Computed values

formula  space group  case  functional  remark  result  measured
Cr3Fe3BeGe2  No. 189  -  r2SCAN  -  net magnetization 0.0 μB per atom  -
Mn4Cu2AlGe  No. 107  -  r2SCAN  -  net magnetization 0.0 μB per atom  -
Sr2Ca2MnTiGe2O12  No. 1  -  r2SCAN  -  formation energy -2.7 eV atom⁻¹  -
GdGaO2  No. 10  -  r2SCAN  the magnetic order is undecided  max. atomic moment 6.84 μB; saturation magnetization 0.00 T; abs(P(E_F)) 2 %; magnetic energy difference ΔE = E_other − E_FM (lowest-energy other order) -3 meV per magnetic atom  -
La2AlWN5  No. 14  -  r2SCAN  -  mass density 6.19 g/cm^3; signed distance to the hull of all other phases (positive above) 50 meV/atom; cohesive energy E_c 6.23 eV atom⁻¹  -
SnMo2O7  No. 14  -  r²SCAN+rVV10  -  formation energy -2.1 eV atom⁻¹  -
Pt2TeSe4  No. 11  -  r²SCAN+rVV10  -  formation energy -0.3 eV atom⁻¹  -
AgGeSiTe4  No. 1  -  r²SCAN+rVV10  -  formation energy 0.0 eV atom⁻¹  -
Ba2Ag2WTe5  No. 147  -  r2SCAN  -  volume 33 Å³/atom  -
Cs2SiF6  Fm-3m  -  diffusion Monte Carlo on cohesion (with LDA's fixed nodes, against r²SCAN)  -  diffusion Monte Carlo correction to the cohesive energy 0.02 eV atom⁻¹  -
cubic ZrO2  -  -  r2SCAN  -  volume 11 Å³/atom  volume = 10.99 Å³/atom (diffraction)
SrGe4  R-3m  (10-11) surface  r2SCAN  -  vacuum work function 3.7 eV  -
Zr3Mo2Co2Si2  No. 187  -  r2SCAN  -  formation energy -0.5 eV atom⁻¹  -
Y2Te2S  No. 62  -  r²SCAN+rVV10  -  volume 27 Å³/atom  -
FeTiSnO6  No. 8  -  r²SCAN+U+rVV10  -  net magnetization 0.0 μB per atom  -
PmP2O6Br  No. 4  -  r²SCAN+rVV10  -  mass density 3.90 g/cm^3; signed distance to the hull of all other phases (positive above) 34 meV/atom  -